First-principles data

With DFT (PBE), we obtain for Ba2O6SnTi (Pmm2) a lattice constant a of 4.101 Å, a lattice parameter b of 8.147 Å, a c-axis lattice parameter of 4.177 Å, a density of 6.392 g/cc, an average nearest-neighbor distance of 2.149 Å and a shortest bond length from Ba to its first coordination sphere of 2.831 Å.
With revPBE, we obtain for calcium dichloride (CaCl2) (Fm-3m) a calculated energy gap of 5.31 eV. Measurements on CaCl2 (Pnnm) find a band gap of 10.5 eV (single crystal, XPS and quantum yield).
Calculations on TaWS2Se2 (P3m1) (-3% biaxial strain in the (0001) plane) with PBE+D3(BJ) yield a lattice constant a of 3.191 Å, a c-axis lattice parameter of 12.46 Å, a density of 8.868 g/cc, an average nearest-neighbor distance of 2.461 Å, a shortest bond length from S to its first coordination sphere of 2.406 Å and a largest S–ligand distance in the first coordination shell of 2.432 Å.
Calculations on AlCuO6Ti2 (R3) (biaxially strained by -2.25% in the (0001) plane) with rigid-ion Morse (force field) yield an atomic volume of 9.2 Å³/atom.
Calculations on 2H-gallium(III) antimonide (pressure: 2 GPa) with DFT-LDA yield an enthalpy relative to the R-3m phase of -240.0 meV atom⁻¹.
With DFT (PBEsol), we obtain for Fe3Mn3Ni4 (P4/mmm) (uniaxial strain ε = +3.6% along [110]) (remark: doubtful) an atomic volume of 10.7 Å³/atom.
With PET-OMAD-S (machine-learned potential), we obtain for tantalum monophosphide (TaP) (I41md) (uniaxial strain ε = -0.8% along [100]) a softest optical mode frequency at q = 0 (negative if unstable) of 133.8 cm⁻¹.
Calculations on Na2O3Zn2 (P43212) (biaxially strained by +2% in the (100) plane) with DFT (PBEsol) yield a hole effective mass (harmonic mean over directions) of 0.802 m₀, an E_strained − E_unstrained of 3.203 meV atom⁻¹ and an average in-plane stress (tensile positive) of 2.090 GPa.
Calculations on GeSi (Imm2) with PET-OMat-S (machine-learned potential) yield a Hill shear modulus of 52.99 GPa and a modulus of elasticity (Hill average) of 127.7 GPa.
Calculations on O6SnSr2Ti (P4/mmm) (under +6.75% shear between [110] and [001]) with DFT (PBEsol) yield a calculated direct gap Eg,dir of 2.989 eV.
With WC, we obtain for MnFePd3Ni3 (P-4m2) a magnetic moment of 1.19 μB/atom.
With PBE+D3(BJ), we obtain for MoS2Se2W (P3m1) (biaxially strained by -1% in the (0001) plane) an average electron effective mass of 0.48 m₀.
Calculations on O4SiZr (I-4m2) (biaxially strained by -2.4% in the (001) plane) with SevenNet-l3i5 (machine-learned potential) (remark: without LO-TO splitting) yield a highest phonon wavenumber at q = 0 (without LO–TO splitting) of 797 cm⁻¹. Measurements on unstrained O4SiZr (zircon, tetragonal, I41/amd) find a highest zone-centre phonon of 1008 cm⁻¹ (Raman spectroscopy).
Calculations on Ag3EuLi2 (Cmmm) with SevenNet-0 (machine-learned potential) (remark: without LO-TO splitting) yield a highest phonon wavenumber at q = 0 (without LO–TO splitting) of 378 cm⁻¹.
Calculations on AsIn5P4 (R3m) (under +4.5% shear between [0001] and [1-100]) with DFT (PBEsol) (remark: doubtful: the gap is so narrow that the bands may be inverted) yield a hole effective mass (harmonic mean over directions) of 0.066 m₀.
Calculations on HgPbTe2 (P3m1) with PET-MAD-S 1.6 (machine-learned potential) yield a C11 of 41.51 GPa, a C12 of 22.46 GPa, a C13 of 19.85 GPa, a C33 of 42.75 GPa and a C44 of -7.64 GPa.
With DFT (PBE), we obtain for WMoAl10 (P312) (-1% uniaxial strain along [1-100]) an average DOS within approximately ±0.4 eV of the Fermi level of 0.193 states/eV per atom, an E_strained − E_unstrained of 1.065 meV atom⁻¹ and a tension-positive uniaxial stress of -2.178 GPa.
With MACE-MPA-0 (machine-learned potential), we obtain for Hf4ZrC4O (R3m) a C44 of 148.2 GPa, a Poisson's ratio from the Hill-averaged bulk and shear moduli of 0.242, a longitudinal acoustic velocity (polycrystalline average) of 6.373 km s⁻¹, a polycrystalline transverse sound velocity of 3.716 km s⁻¹ and a θD^el of 528.4 K.
With vdW-DF-C09, we obtain for AlCoMnSi (F-43m) a calculated energy gap of 0.00 eV.
With DFT (PBE), we obtain for AuAsP2S7 (C2) an average electron effective mass of 0.48 m₀.
Calculations on Hg3Sb2 (Pn-3m) with r2SCAN meta-GGA yield a density of 8.818 g/cc, an average nearest-neighbor distance of 2.957 Å, a lattice constant a of 6.828 Å and a mean Hg-site bond distance (CN = 4) of 2.957 Å.
With DFT (PBE), we obtain for Ca3O7PV (I4mm) an atomic volume of 11.3 Å³/atom.
With DFT (PBEsol), we obtain for Li2MgPb (P63/mmc) a density of 4.617 g/cc, an average nearest-neighbor distance of 2.833 Å, a lattice constant a of 4.861 Å, a c-axis lattice parameter of 8.625 Å and a mean Li-site bond distance (CN = 11) of 3.104 Å.
Calculations on hexagonal Ta5Si3 (P63/mcm) with RPBE (remark: doubtful: it includes the strain energy of another functional's geometry) yield a ΔHf of -0.49 eV/atom. Experimentally, Ta5Si3 (I4/mcm) has a formation enthalpy of -0.569 eV/atom (powder, Knudsen effusion or EMF measurements).
With DFT (PBEsol), we obtain for WTi3O8 (C2/m) (+2% biaxial strain in the (001) plane, other dimensions held) a calculated energy gap of 0.00 eV.
Calculations on BaCr2O6Sn (P4/mmm) (lattice fixed to that of BaTi2SnO6) with DFT (PBEsol) yield an average nearest-neighbor distance of 2.115 Å and a mean Cr-site bond distance (CN = 6) of 1.969 Å.
With PET-OMat-S (machine-learned potential), we obtain for CuLiNa2Te2 (P-6m2) an atomic volume of 24.7 Å³/atom.
Calculations on Ba2LaNbO6 (C2/m) with r2SCAN meta-GGA (remark: doubtful) yield a hole effective mass (harmonic mean over directions) of 1.725 m₀.
With GFN1-xTB (tight binding), we obtain for C5GeSi4 (I-4m2) (uniaxial strain ε = -2.4% along [110]) an atomic volume of 11.4 Å³/atom.
With DFT (PBE), we obtain for LaAgTa2O7 (I-4m2) (-3% uniaxial strain along [110]) (remark: doubtful) a hole effective mass (harmonic mean over directions) of 5.189 m₀.
With PET-OMat-S (machine-learned potential), we obtain for body-centered cubic elemental rubidium a Hill shear modulus of 0.60 GPa, a modulus of elasticity (Hill average) of 1.72 GPa, a C11 of 4.14 GPa, a C12 of 3.63 GPa, a C44 of 1.06 GPa and a Poisson's ratio from the Hill-averaged bulk and shear moduli of 0.425. Experiment gives it a shear modulus of 0.91 GPa (bcc), a Young's modulus of 2.4 GPa, a C11 of 3.42 GPa (6 K), a C12 of 2.5 GPa (cubic, single crystal, 170 K), a C44 of 1.7 GPa (bcc, 298 K) and a Poisson's ratio of 0.3 (bcc, 298 K).
With DFT (PBE), we obtain for CaO2 (I4/mmm) a ΔHf of -1.86 eV/atom. Experiment gives CaO2 (I4/mmm) a formation enthalpy of -2.277 eV/atom (CaC2 type, 298 K).